Formula & Symmetry & System & Method & Remark & Result & lab value \\
\hline
(0001) hcp Cd surface & - & 7.9 Å film & PET-MAD-S 1.6 (machine-learned potential) & - & surface energy σ 0.34 J/m^2 & Cd (phase not stated): mean surface energy 0.67 J/m² (573 K) \\
PdZnAl4 & R-3m & (11-20) surface, 8.3 Å film & PET-MAD-S 1.6 (machine-learned potential) & - & surface energy σ 1.35 J/m^2 & - \\
(010) TiTaSi4 surface & Amm2 & 7.1 Å film & PET-MAD-S 1.6 (machine-learned potential) & - & surface energy σ 2.15 J/m^2 & - \\
GeSc2Se2Te2 & Imm2 & (100) surface, 8.4 Å film & DFT (PBEsol) & - & surface energy σ 0.32 J/m^2 & - \\
In2GaSb3Te9 & - & sheet & rSCAN & doubtful & electron affinity 5.05 eV & - \\
ordered ReNi2Ga0.5Al0.5 & C2/m & Re(Ga)^{0} defect, 32-atom cell & DFT (PBEsol) & - & mean radial displacement of the defect's first coordination shell (positive outward) 0.004 angstrom; maximum change in position of a host atom 0.093 angstrom & - \\
ordered Hf0.5Ti0.5O2 & Cm & Pd(Ti) defect (6-fold site), 1 in 8 & MACE-MPA-0+D3(BJ) (machine-learned potential) & - & substitution energy E_sub 9.09 eV & - \\
MoSi4C5 & P3m1 & Mo(Si)^{0} defect (site 2 of 4), 40-atom cell, from the pure elements & DFT (PBEsol) & - & defect formation enthalpy ΔHf 3.78 eV & - \\
Co2Ni2Cu & R-3m & (10-11) surface, 8.5 Å film & r2SCAN+rVV10 & - & magnetic moment per atom 1.04 Bohr magnetons per atom & - \\
In4Te2SeS & Cm & sheet, 1 layer & DFT-LDA & doubtful & electron affinity 4.52 eV & - \\
ordered Al0.75In0.25 & I4/mmm & Ge(In) defect, 1 in 9 & DFT (PBEsol) & doubtful & DOS near EF (about ±0.4 eV) 0.388 states/eV per atom & - \\
ordered Sn0.5Ge0.5Se0.25Te0.75 & Pm & two-dimensional structure, 1 layer & rev-vdW-DF2 & - & ΔEf -0.14 eV/atom & - \\
YTiGe & P4/nmm & V(Ti)^{0} defect, 24-atom cell & r2SCAN meta-GGA & - & DOS near EF (about ±0.4 eV) 1.030 states/eV per atom & - \\
CdSnP2 & P3m1 & - & DFT (PBEsol) & without LO-TO splitting & maximum zone-center phonon frequency (no LO-TO splitting) 326 cm⁻¹ & - \\
D022 TaGa3 & - & - & DFT (PBEsol) & - & DOS near EF (about ±0.4 eV) 0.234 states/eV per atom & - \\
(110) CoNiAl2 surface & P4/mmm & 8.2 Å film & WC & doubtful: it includes the strain energy of another functional's geometry & surface energy σ 1.97 J/m^2 & - \\
Sc2MgO4 & Fd-3m & neutral O vacancy, 28-atom cell, from the pure elements & MACE-MPA-0 (machine-learned potential) & - & defect formation enthalpy ΔHf 7.06 eV & - \\
Nb2W2S5Se3 & Pm & - & GFN1-xTB (tight binding) & - & bulk modulus 56 GPa & - \\
ordered Ga0.5Al0.5N & Pmn2_1 & - & HSE06@PBE & - & computed largest spacing between adjacent energy levels near the Fermi level 4.273 eV; computed energy gap between occupied and unoccupied states 4.273 eV & - \\
K4NaCl5 & I4/m & (001) surface, 9.2 Å film & HSE06@PBE & - & ionization energy 7.28 eV & - \\
Pb & Fm-3m & - & EAM (force field) & - & average volume per atom 29.6 Å³ per atom & volume 30.32 Å³/atom (diffraction) \\
(110) zinc blende InP surface & - & 12.6 Å film & PET-OMAD-S (machine-learned potential) & - & surface energy σ 0.69 J/m^2 & surface energy 0.86 J/m² (single crystal, (110) face, indentation bend fracture) \\
HfTaN2 & P-6m2 & V(Ta)^{0} defect, 36-atom cell & DFT (PBE) & - & mean radial displacement of the defect's first coordination shell (positive outward) 0.110 angstrom; maximum change in position of a host atom 0.130 angstrom & - \\
InI & - & (001) surface slab, about 12 Å thick, with Au for the outermost In & DFT (PBEsol) & - & average nearest-neighbor distance 2.901 angstrom; height difference Δz between the highest and lowest atoms 10.03 angstrom; substituent–host nearest-neighbor distance in the film 2.707 angstrom & - \\
ordered Sn0.5Ge0.5Se2 & P2/m & - & PET-OMAD-S (machine-learned potential) & doubtful: it includes the strain energy of another functional's geometry & ΔEf -0.24 eV/atom & - \\
(11-20) Cs2PtCl3I3 surface & R3m & 4.0 Å film & DFT (PBE) & - & ionization energy 5.93 eV & - \\
Al6P2As3Sb & Cm & - & r2SCAN meta-GGA & - & average volume per atom 23.0 Å³ per atom & - \\
(010) ordered Na0.5Li0.5TiO2 surface & C2/m & 7.3 Å film & DFT (PBEsol) & - & average nearest-neighbor distance 1.984 angstrom; film thickness (nucleus to nucleus) 6.472 angstrom; shortest interatomic contact 1.872 angstrom & - \\
FeSbAs & Pmn21 & (100) surface, 7.6 Å film & DFT (PBE) & doubtful & surface energy σ 1.13 J/m^2 & - \\
GeSiO4 & P21/c & neutral O vacancy (next to 1 Ge and 2 Si), 36-atom cell, from the pure elements & DFT (PBE) & doubtful: it includes the strain energy of another functional's geometry & defect formation enthalpy ΔHf 4.79 eV & - \\
LaTi2TaO8 & I-4m2 & - & DFT (PBE) & - & lattice parameter along the a axis 7.094 angstrom; unit cell dimension c 6.390 angstrom & - \\
LaScTaNbO8 & Cm & - & DFT (PBEsol) & - & ΔEf -3.18 eV/atom & - \\